Simulation summary

Li4NH in I41/a, (001) surface, 4.9 Å film | GGA-PBEsol | calculated band gap 1.16 eV
cubic ScN(110) surface, slab thickness = 11.2 Å | GGA-PBE | calculated band gap 0.00 eV [measured: bulk ScN (Fm-3m): band gap 0.9 eV]
Zn2CaSb2(11-20) surface in P-3m1, #164, slab thickness = 8.8 Å | LDA | calculated band gap 0.79 eV [measured: bulk Zn2CaSb2 (P-3m1): band gap 0.26 eV (polycrystal, thermal gap from the Seebeck maximum)]
KNbS2 in P63/mmc, (11-20) surface, 5.1 Å film | GGA-PBEsol | calculated band gap 0.00 eV